Task: estimate the MEAM (force field) result for Mg₅Y in Cmmm.
Answer: lowest optical phonon at the zone centre (negative if imaginary) 111.0 cm⁻¹

Q: What does PET-OMat-S (machine-learned potential) give for CaZnGa₆ in P4/mmm (remark: without LO-TO splitting)?
A: The highest zone-center phonon is 194 cm-1.

Q: What does PET-OMAD-S (machine-learned potential) give for B2 AlRu in Pm3̄m?
A: The shear modulus (Hill average) is 98.94 GPa, the Young's modulus (Hill average) is 255.6 GPa, the elastic constant C11 is 299.8 GPa, the elastic constant C12 is 157.2 GPa, the elastic constant C44 is 123.2 GPa and the highest zone-centre vibration of the computed cell is 340.0 cm⁻¹.
Experimentally, it has a shear modulus of 106 GPa (polycrystal, experimental column of Table 8) and a Young's modulus of 267 GPa.

Q: What does PET-OMat-S (machine-learned potential) give for Al₃GaSb₂Bi₂ in Fmm2 (-1% [010] uniaxial strain)?
A: The lowest optical phonon at the zone centre (negative if imaginary) is 50.56 cm⁻¹.

Q: What does optB88-vdW give for Cd₂GeTe₄ in I4̄?
A: The volume is 34.5 Å³/atom.

Q: What does MACE-MPA-0 (machine-learned potential) give for Ba₂Fe₂Rh₂As₃P in C2 (remark: without LO-TO splitting)?
A: The highest zone-center phonon is 326 cm-1.

Task: estimate the r2SCAN result for LiHgBiF₆ in P3 (+0.5% [0001] uniaxial strain).
Answer: mean transverse strain -0.208 %

Q: What does PBEsol give for Na₂SnGeCl₆ in R3 (-1.5% [11̄00] uniaxial strain)?
A: The lowest optical phonon at the zone centre (negative if imaginary) is 46.45 cm⁻¹, the mean electronic relative permittivity is 3.634 and the long-wavelength refractive index (mean over directions) is 1.906.

Q: What does WC give for NbAuB in P-62m (on the lattice of NbNiB)?
A: The density of states within about 0.2 eV of the Fermi level is 0.477 states/eV per atom.

Q: What does MACE-MPA-0 (machine-learned potential) give for AgCaAsO₄ in I4̄?
A: The elastic constant C44 is 12.54 GPa and the Poisson's ratio (Hill average) is 0.351.

Q: What does optPBE-vdW give for Cd₅Sn₃Se₈ in R3̄m ((0001) plane strained biaxially by -1.5%)?
A: The density of states within about 0.4 eV of the Fermi level is 0.158 states/eV per atom, the energy relative to the unstrained cell is 3.293 meV/atom and the mean in-plane stress, positive in tension is -1.290 GPa.

Q: What does PBEsol give for CsRb3Ni2O4 in Amm2?
A: The largest spin moment on one atom is 1.206 μB.

Task: estimate the r2SCAN result for BeCd₂S₃ in P3̄m1.
Answer: density 5.185 g/cm³, mean distance to the nearest neighbour 2.558 Å, lattice constant a 3.643 Å, lattice constant c 9.197 Å and mean distance from the Be site to its 6 nearest neighbours 2.442 Å

Q: What does r2SCAN give for Ni₃In in Pm3̄m (ε = +2.4% along [001], all other strain components zero)?
A: The lowest optical phonon at the zone centre (negative if imaginary) is 125.3 cm⁻¹.

Q: What does PBEsol give for GaNbO₄ (gallium niobate) in P2₁2₁2?
A: The static dielectric constant is 85.6.

Q: What does PBEsol give for Ag₂YGaSe₄ in I4̄ (remark: doubtful)?
A: The hole mass (harmonic mean over directions) is 1.662 m_e.

Q: What does HSE06 give for In3AlN3P in P3m1?
A: The formation energy is -0.16 eV/atom.

Q: What does r2SCAN+D4 give for Al6PAs2Sb3 in P3m1?
A: The hole mass (harmonic mean over directions) is 0.281 m_e.

Task: estimate the r2SCAN result for InGa₂Sb₂As in Imm2 (remark: doubtful: the gap is so narrow that the bands may be inverted).
Answer: electron effective mass 0.02 m_e

Task: estimate the HSE06+D3(BJ) result for NbMoS3Se in P3m1 (-1.5% uniaxial strain along [11-20]).
Answer: volume 17.7 Å³/atom

Q: What does HSE06 give for YAgCuSi₂ in I4̄m2?
A: The computed band gap is 0.00 eV.

Task: estimate the PBEsol result for LaTi3 in P-6m2.
Answer: computed band gap 0.00 eV

Task: estimate the r2SCAN+rVV10 result for Al₃PAsSb in C222.
Answer: hole mass (harmonic mean over directions) 0.269 m_e

Task: estimate the LDA result for CaMg₂Sb₂ in P3̄m1 ((0001) plane strained biaxially by +3%).
Answer: hole mass (harmonic mean over directions) 0.191 m_e, energy relative to the unstrained cell 13.74 meV/atom and mean in-plane stress, positive in tension 2.805 GPa

Q: What does PBEsol+D3(BJ) give for Ag2SbAlSe4 in I-4?
A: The lowest optical phonon at the zone centre (negative if imaginary) is -28.45 cm⁻¹.

Task: estimate the PBEsol+D3(BJ) result for In2Ga2P3Sb in Amm2.
Answer: volume 24.0 Å³/atom

Q: What does HSE06 give for KScIn2Br6 in R3?
A: The volume is 37.3 Å³/atom.

Task: estimate the r2SCAN result for CaMo₂O₄ in I4₁/amd (+3.6% [100] uniaxial strain).
Answer: computed smallest direct gap 0.771 eV

Q: What does HSE06 give for Ti3MoRu2 in P4/mmm?
A: The elastic constant C33 is 401.7 GPa, the elastic constant C44 is 70.22 GPa, the Poisson's ratio (Hill average) is 0.324, the longitudinal speed of sound in a polycrystal is 6.407 km/s, the transverse speed of sound in a polycrystal is 3.272 km/s and the elastic Debye temperature is 445.9 K.

Task: estimate the HSE06 result for La₂LuScO₆ in P2₁/c.
Answer: volume 14.0 Å³/atom

Q: What does PET-OMat-S (machine-learned potential) give for Ba₂BiTaO₆ in R3̄ ((101̄0) plane strained biaxially by +2%, remaining dimensions unchanged)?
A: The energy relative to the unstrained cell is 9.383 meV/atom and the mean in-plane stress, positive in tension is 4.777 GPa.

Q: What does LDA give for C54 TiGe2 in Fddd (-1.5% uniaxial strain along [001], other dimensions held)?
A: The density of states within about 0.2 eV of the Fermi level is 0.355 states/eV per atom, the energy relative to the unstrained cell is 3.533 meV/atom and the uniaxial stress, positive in tension is -5.478 GPa.